First-principles data

crystal  space group  system  measured  theory  remark  result
cubic MoMn2Ga  Fm-3m, No. 225  -  -  PBEsol+DMFT  -  highest long-lived on-site d-electron moment in the paramagnetic (PM) phase 1.681 Bohr magnetons; maximum short-time (τ = 0) d-shell moment 2.599 Bohr magnetons; quasiparticle mass enhancement 1/Z 3.220
orthorhombic BaMn2NP  Cmcm, No. 63  -  -  mBEEF  not the ground state; doubtful: the result may owe much to the strain of another method's geometry  largest atomic spin magnetic moment 2.721 Bohr magnetons
rhombohedral ordered Sn0.5Si0.125Ge0.375  R3m, No. 160  +1.5% uniaxial strain along [0001], other dimensions held  -  optB88-vdW  -  mean density of states in a window of roughly ±0.2 eV centred on EF 0.115 states/eV per atom
monoclinic Ca2Au2Cu3  C2/m, No. 12  -  -  BEEF-vdW  -  formation energy per atom -0.38 eV/atom
tetragonal CuMoFe2Pt4  P4/mmm, No. 123  +1.5% biaxial strain in the (001) plane  -  GGA-PBEsol  -  V/N 13.9 Å^3/atom
PuSe2  P4/nmm  +1.5% biaxial strain in the (001) plane  -  r²SCAN  -  mean density of states in a window of roughly ±0.2 eV centred on EF 0.620 states/eV per atom; spin polarisation of the electronic states near the Fermi level 73.96 %; largest atomic spin magnetic moment 5.003 Bohr magnetons; E_strained − E_unstrained 4.732 meV/atom; mean biaxial stress (tension positive) 2.260 GPa
rhombohedral CaSn4Se5  R-3m, No. 166  -  -  PET-OMat-S (machine-learned potential)  -  elastic stiffness constant C44 38.67 GPa; VRH Poisson's ratio 0.276; longitudinal acoustic velocity (polycrystalline average) 3.816 km s⁻¹; speed of sound (shear waves, polycrystal) 2.123 km s⁻¹; Debye temperature (elastic) 232.4 K
pyrochlore La2Sn2O7  -  -  a = 10.711 Å (single crystal, single-crystal X-ray diffraction)  HSE  -  cell length a 10.70 Å; D_calc 6.798 g/cm3; mean NN distance 2.142 Å; minimum first-shell coordination distance d_min of La 2.317 Å; longest La bond length in the first coordination shell 2.624 Å
NaAg3HfTe4  P-43m  -  -  DD-r²SCANH  -  computed Eg (direct) 3.276 eV
tetragonal V7Cu  I4/mmm, No. 139  -  -  GGA-PBEsol  -  bulk modulus 195 GPa
orthorhombic ordered ZnSe0.125Te0.875  Pmm2, No. 25  -  -  GGA-PBEsol  -  CBM effective mass 0.09 mₑ
cubic Ti6Cd2C  Fm-3m, No. 225  on the lattice of Ti6Al2C  -  r²SCAN  -  mean NN distance 2.266 Å; average nearest-neighbor distance at the 12-coordinate Cd site 2.911 Å